First-principles data

When rhombohedral Cs₃BO₃ (space group R-3c) is calculated with DFT (r2SCAN), the magnetization M is 0.0 μB per atom. When monoclinic AlGaTe₃ (space group Cc) is calculated with hybrid DFT (HSE06), the theoretical bandgap energy is 1.7 eV. When an orthorhombic MoW(113) slab (space group Cmmm) is calculated with DFT (r2SCAN), the vacuum work function is 4.2 eV. As measured, MoO3 (Pnma) has a volume of 12.68 Å³/atom (293 K, diffraction). We ran r2SCAN+U on MoO3 (space group R3c) and found that its volume per atom is 13 Å^3/atom. We ran r2SCANh on triclinic Sn₁₅MoGe₈Si₇As (space group P1) (remark: the magnetic order is undecided) and found that its maximum atomic magnetic moment μ_max is 1.88 Bohr magnetons and its magnetization is 0.00 T. We ran r2SCAN+rVV10 on Ca4Be3(SeO4)F12 (space group P-4) and found that its bulk modulus B is 98 GPa. We ran r2SCAN+U on BaCu3Si4O12 (space group C2/m) (remark: the magnetic order is undecided) and found that its magnetization M is 0.1 μB per atom. We ran hybrid DFT (HSE06) on trigonal YIn₂B₃O₉ (space group P-3c1) and found that its theoretical bandgap energy is 5.3 eV. When NaNb3N4 (space group P-3m1) is calculated with DFT (r2SCAN), the G is 115 GPa and the Young's modulus is 290 GPa. When the (11-2) surface of Rb5SiO4(OH) (space group C2/m) is calculated with DFT (r2SCAN), the surface energy per unit area is 0.3 J m⁻². When a monoclinic TiZnN₂(001) slab (space group Cm) is calculated with r2SCAN+rVV10 (remark: may be polar), the surface energy per unit area is 1.9 J m⁻². When rhombohedral TaHf₂ScC₄ (space group R-3m) is calculated with DFT (r2SCAN), the bulk modulus B is 238 GPa.